First-principles data

When BaSrTi2O6 (No. 8) (+0.5% uniaxial strain along [100]) is calculated with rigid-ion Morse (force field) (remark: doubtful), the volume is 12.5 Å³ per atom.
When GeC (No. 194) (started as NiAs type) is calculated with GFN1-xTB (tight binding), the volume is 11.1 Å³ per atom.
Measurements on unstrained SnSb (Fm-3m) find a volume of 28.79 Å³/atom (diffraction). When rock-salt SnSb (-1% uniaxial strain along [001]) is calculated with MACE-MPA-0 (machine-learned potential), the volume is 29.1 Å³ per atom.
When Ga2Al2SbPAs2 (No. 42) is calculated with GFN1-xTB (tight binding), the volume is 23.4 Å³ per atom.
In the lab, unstrained RbLaS2 (R-3m) shows a volume of 30.54 Å³/atom (293 K, diffraction). We ran DFT (r2SCAN) on RbLaS2 (No. 166) (+1.2% biaxial strain in the (10-10) plane) and found that its volume is 31.4 Å³ per atom.
Experimentally, Se (P3221) has a volume of 27.10 Å³/atom (diffraction). When trigonal Se (No. 154) is calculated with rev-vdW-DF2, the volume is 25.9 Å³ per atom.
When unstrained Ta2O5 (Pmmm) is measured, the volume is 12.73 Å³/atom (diffraction). When Ta2O5 (No. 65) (-2% uniaxial strain along [010]) is calculated with DFT (LDA), the volume is 13.3 Å³ per atom.
When Sr4Cl5F3 (No. 215) is calculated with DFT (r2SCAN), the volume is 24.4 Å³ per atom.
Measurements on unstrained SiC (P3m1) find a volume of 10.34 Å³/atom (diffraction). When 10H-SiC (No. 156) (+2% uniaxial strain along [1-100]) is calculated with DFT (r2SCAN), the volume is 10.5 Å³ per atom.
When unstrained MoO3 (P21/c) is measured, the volume is 13.34 Å³/atom (diffraction). We ran DFT (r2SCAN) on beta′-MoO3 (+0.5% biaxial strain in the (001) plane) and found that its volume is 13.5 Å³ per atom.
When 2H-AlP is calculated with PET-OMAD-S+D3(BJ) (machine-learned potential), the volume is 20.0 Å³ per atom.
We ran DFT (r2SCAN) on HfZrTiSiO8 (No. 3) (-1% biaxial strain in the (100) plane) and found that its volume is 11.8 Å³ per atom.